[HSE12s] Ga4As2BiP (I-4): calculated electronic band gap = 0.78 eV
[DFT (PBEsol)] TiAg3 (P63/mmc): V/N = 16.7 Å3/atom
[r2SCAN meta-GGA] CaLa3Cd4Si4 (No. 12): V/N = 24.8 Å3/atom
[BEEF-vdW] TaNbN2 (No. 157) (remark: doubtful): density of electronic states g(E) within roughly 0.4 eV on either side of the Fermi level = 0.125 states/eV per atom
[r2SCAN meta-GGA] Cd5S3Se2 (No. 119): formation energy from the elements = -0.80 eV/atom
[DFT (PBEsol)] LaAuO3 (No. 11): reciprocal of the direction-averaged inverse hole effective mass = 1.790 m0, GH = 32.58 GPa, modulus of elasticity (Hill average) = 88.69 GPa, Hill-averaged Poisson ratio = 0.361, longitudinal sound speed in the polycrystalline material = 4.261 km/s, transverse wave speed cT in a polycrystalline solid = 1.986 km/s
[DFT (PBEsol)] beta1-trinickel silicide: formation energy from the elements = -0.53 eV/atom; vs measured: formation enthalpy -149.1 kJ/mol (298 K)
[MS0] AgInSeS (No. 6): density of electronic states g(E) within roughly 0.4 eV on either side of the Fermi level = 0.071 states/eV per atom, energy of mixing ΔE_mix (reference states: AgInS2 and AgInSe2, both in space group Pmn21) = 4.109 meV/atom
[DFT (PBEsol)] K2RbScI6 (No. 146): calculated electronic band gap = 2.65 eV
[r²SCAN+rVV10] ZrPt2S2Se4 (No. 156), +3% shear strain between [11-20] and [1-100]: density of electronic states g(E) within roughly 0.2 eV on either side of the Fermi level = 0.102 states/eV per atom, E(ε) − E(0) = 3.471 meV/atom, σ_shear = 1.713 GPa
[PBEsol+U+SOC] MnAlF5 (No. 71), +2.4% biaxial strain in the (100) plane: net magnetization = 0.71 Bohr magnetons per atom
[optB88-vdW] ditantalum silicide (Ta2Si) (No. 140), +2.4% biaxial strain in the (110) plane: V/N = 16.7 Å3/atom
[DFT (PBEsol)] BaPd2Sn (No. 166): lowest zone-center optical phonon frequency (negative if imaginary) = 54.90 cm-1
[r2SCAN meta-GGA] Hg3In3As2PSe3 (No. 8), +4.5% biaxial strain in the (010) plane: V/N = 30.1 Å3/atom
[PET-MAD-S 1.6 (machine-learned potential)] MgPbSeS (P1): bulk elastic modulus = 31 GPa
[r²SCANh] silver(I) nitrate (AgNO3) (No. 167), +3% shear strain between [0001] and [11-20]: calculated electronic band gap = 2.96 eV
[rigid-ion Morse (force field)] Mg2SiO4 (Cmc21), at 5 GPa: V/N = 8.9 Å3/atom; vs measured: Mg2SiO4 (Pnma) at ambient pressure: volume 10.37 Å³/atom (295 K, diffraction)
[PET-MAD-S 1.6 (machine-learned potential)] Au5In (No. 187): V/N = 18.6 Å3/atom
[DFT (PBEsol)] Sc3Se2O2 (C2/m): density of electronic states g(E) within roughly 0.2 eV on either side of the Fermi level = 0.285 states/eV per atom, GH = 34.26 GPa, modulus of elasticity (Hill average) = 91.79 GPa, Hill-averaged Poisson ratio = 0.340, longitudinal sound speed in the polycrystalline material = 5.429 km/s, transverse wave speed cT in a polycrystalline solid = 2.676 km/s
[r2SCAN meta-GGA] Li2MgBr3Cl (Amm2): me* = 0.36 m0
[HSE06 hybrid DFT] LuInNb2O8 (No. 8): calculated electronic band gap = 4.93 eV
[DFT (PBEsol)] LaYSeS (R3m): θD from the mean sound velocity = 303.2 K
[HSE06 hybrid DFT] TaTiV2N4 (No. 25): calculated electronic band gap = 0.00 eV
[r2SCAN meta-GGA] Ca2AgIn (No. 123): cell length a = 3.632 Å, cell parameter along the c axis = 8.097 Å, density = 4.707 g/cm3, nearest-neighbor distance averaged over all atoms = 3.236 Å
[r2SCAN meta-GGA] Ba2SrLaO4 (No. 12): formation energy from the elements = -2.90 eV/atom
[GW (G0W0@r²SCAN)] boron monoselenide (BSe) (No. 166), +1.6% biaxial strain in the (0001) plane: calculated electronic band gap = 2.75 eV
[DFT (PBEsol)] Ga2AlB2P5 (No. 160): bulk elastic modulus = 104 GPa
[SevenNet-l3i5 (machine-learned potential)] cadmium metatantalate (CdTa2O6) (No. 12): bulk elastic modulus = 103 GPa
[DFT (PBEsol)] Sn2GePb5 (R3m): density of electronic states g(E) within roughly 0.2 eV on either side of the Fermi level = 0.254 states/eV per atom, GH = 11.89 GPa, modulus of elasticity (Hill average) = 32.02 GPa, second-order elastic constant C11 = 51.31 GPa, second-order elastic constant C12 = 27.31 GPa, second-order elastic constant C13 = 24.15 GPa
[optB86b-vdW] BaHfN2 (No. 122): calculated electronic band gap = 2.23 eV; vs measured: BaHfN2 (P4/nmm): band gap 2.17 eV (polycrystal, optical absorption edge)
[BEEF-vdW] Ti2PdAg (No. 225): formation energy from the elements = -0.08 eV/atom
[DFT (PBEsol)] Ti2GaN (No. 160): c-axis Drude plasma frequency = 2.716 eV, directionally averaged resistivity–mean free path product = 14.90 10⁻¹⁶ Ω m², ρλ figure of merit for basal-plane transport = 13.23 10⁻¹⁶ Ω m², ρ × λ parallel to the c axis = 19.92 10⁻¹⁶ Ω m², ΔE relative to P63/mmc = 27.63 meV/atom, Hill-averaged Poisson ratio = 0.220